Simulation summary

MACE-MPA-0 (machine-learned potential) gives a neutral O vacancy in tetragonal Li6ZnO4 in P42/nmc, No. 137 (44-atom cell, chemical potentials of the pure elements) a defect formation enthalpy ΔH_f of 5.5 eV.
In the lab, ZrNiSn (F-43m) shows a volume of 19.04 Å³/atom (diffraction). PET-OMat-S (machine-learned potential) predicts that half-Heusler ZrNiSn in F-43m, No. 216 has a V/N of 19 Å³/atom.